DFT results

optB86b-vdW run on WTiGe2 [Pmm2], Ga substituting for Ge (next to 6 Ge, 2 Ti and 4 W), 25% Ga finished: density of states within about 0.4 eV of the Fermi energy = 0.530 states/eV per atom
r2SCAN run on LiC [Immm], N on the C site (N_C), 1 out of 16 finished: net spin magnetic moment per cell = 0.926 μ_B, max. atomic spin moment m_s = 0.136 μ_B
SevenNet-0+D3(BJ) (machine-learned potential) run on W2MoS3Se3 [Cm], sheet, 2 layers finished: cleavage energy E_cl = 0.5 J/m2
r²SCAN+SOC run on Pd [Fm-3m], (111) surface, 8.9 Å film finished: electron work function = 5.2 eV [experimental value: work function 5.44 eV ((111) face)]
HSE06@PBE run on corundum-type In2O3 [R-3c], neutral O vacancy, 30-atom cell finished: calculated widest gap in the density of states around E_F = 0.795 eV, calculated gap between the highest occupied and lowest unoccupied levels = 0.795 eV [experimental value: undoped In2O3 (corundum type, R-3c): band gap 3.0 eV (approximate)]
PBE+D3(BJ) run on HfNbSe4 [P2/m], sheet, 3 layers finished: cleavage energy E_cl = 0.6 J/m2
PBE run on In₃PAs₂(11-20) surface [P3m1], 4.3 Å thick layer finished: calculated min. direct gap = 1.635 eV [experimental value: bulk In3PAs2 (alloy, F-43m): band gap 0.7 eV (0 K, transmission edge and photoluminescence)]
PBE run on Ga₃Sb₂P(010) surface [Imm2], 6.2 Å thick layer finished: conduction band minimum below the vacuum level = 4.6 eV